Task: estimate the DFT (PBEsol) result for tetragonal Li4NpO5 [I4/m, tetragonal].
Answer: c44 64.18 GPa, highest spin magnetic moment among all atomic sites 0.907 Bohr magnetons, Poisson's ratio (Voigt–Reuss–Hill average) 0.233, vL (polycrystal) 5.294 km s⁻¹, polycrystalline transverse sound velocity 3.123 km s⁻¹ and Debye temperature derived from elastic moduli 483.0 K

Q: What does PBEsol+SOC give for cubic PbTi2HfO6 [Fm-3m, cubic] (at a pressure of 8 GPa)?
A: The largest orbital moment magnitude on any atom is 0.148 Bohr magnetons.

Task: estimate the DFT (r2SCAN) result for cubic Ra2LaOsO6 [Fm-3m, cubic].
Answer: optical absorption threshold at 10 per micron 3.261 eV, 589 nm reflectivity 16.98 %, index of refraction at 589 nm 2.402, extinction coefficient κ (λ = 589 nm) 0.001, index of refraction at 193 nm 2.810 and extinction coefficient κ (λ = 193 nm) 0.952

Task: estimate the DFT (PBEsol) result for trigonal MgMoN2 [P3m1, trigonal] (P3m1 chemical order, 25% hetero-pairs).
Answer: cell volume per atom 9.8 Å^3/atom
In the lab, MgMoN2 (P63/mmc) shows a volume of 9.68 Å³/atom (298 K, diffraction).

Task: estimate the MACE-MPA-0 (machine-learned potential) result for hexagonal cadmium selenide (+6.75% shear, axes [0001] and [11-20]).
Answer: strain energy Es 4.855 meV atom⁻¹ and σ_shear 0.764 GPa

Task: estimate the SG4 result for KLi2IrH6 [P-3m1].
Answer: enthalpy of formation -0.38 eV per atom

Q: What does DFT (r2SCAN) give for tetragonal TiMoRu2 [P4/mmm, tetragonal] (ε_biax = +0.8% in the (100) plane)?
A: The mean magnitude of the group velocity on the Fermi surface is 4.527 10⁵ m/s, the strain energy Es is 2.456 meV atom⁻¹ and the average of the two in-plane principal stresses (tension taken as positive) is 3.723 GPa.

Q: What does DFT (PBEsol) give for hexagonal TiPt2CoGe2 [P-6m2, hexagonal] (at a pressure of 9 GPa)?
A: The cell volume per atom is 13.6 Å^3/atom.

Q: What does hybrid DFT (HSE06) give for tetragonal BaSr2Sc2O6 [I4/mmm, tetragonal]?
A: The computed min. direct gap is 3.382 eV and the direction-averaged hole mass mh (harmonic mean) is 1.282 m0.

Task: estimate the MACE-MPA-0 (machine-learned potential) result for La2CoGa8 [P4/mmm].
Answer: arithmetic mean of the Voigt and Reuss shear moduli 45.28 GPa, VRH-averaged elastic modulus E 110.3 GPa, c11 129.4 GPa, c12 30.92 GPa, c13 37.31 GPa and c33 116.7 GPa

Q: What does DFT (PBEsol) give for orthorhombic Mn3Cu [Pmmn, orthorhombic] (uniaxial strain ∥ [001]: -2.25%) (remark: doubtful)?
A: The cell volume per atom is 10.5 Å^3/atom.

Q: What does PET-OMat-S (machine-learned potential) give for orthorhombic Co4CN [Fdd2, orthorhombic]?
A: The cell volume per atom is 9.1 Å^3/atom.

Task: estimate the WC result for orthorhombic Cr3Rh13 [Amm2, orthorhombic] (at a pressure of 16 GPa).
Answer: density of states N(E) averaged over approximately EF ± 0.4 eV 1.084 states/eV per atom and spin polarization P close to the Fermi level 7.69 %

Q: What does SevenNet-l3i5 (machine-learned potential) give for NiAg3 [P63/mmc]?
A: The incompressibility is 124 GPa.

Q: What does DFT (PBEsol) give for β-molybdenum disilicide [P6222, hexagonal] (uniaxial ε_[11-20] = -1.5%, ε⊥ = 0)?
A: The optical absorption threshold at 10 per micron is 1.236 eV, the 589 nm reflectivity is 55.65 %, the index of refraction at 589 nm is 5.190, the extinction coefficient κ (λ = 589 nm) is 2.914, the index of refraction at 193 nm is 2.166 and the extinction coefficient κ (λ = 193 nm) is 3.727.
In experiments on unstrained MoSi2 (C11b, I4/mmm), the refractive index is 2.991 (single crystal, at 400 nm, along c, ellipsometry).

Task: estimate the DFT (r2SCAN) result for orthorhombic Hf3Zr2TiCu6 [Cmm2, orthorhombic].
Answer: density ρ 9.633 g/cc, average nearest-neighbor distance 2.649 Å, lattice parameter along the a axis 4.586 Å, length of lattice vector b 13.79 Å, lattice constant c 6.251 Å and Cu-site bond length averaged over the 14 nearest neighbours 2.907 Å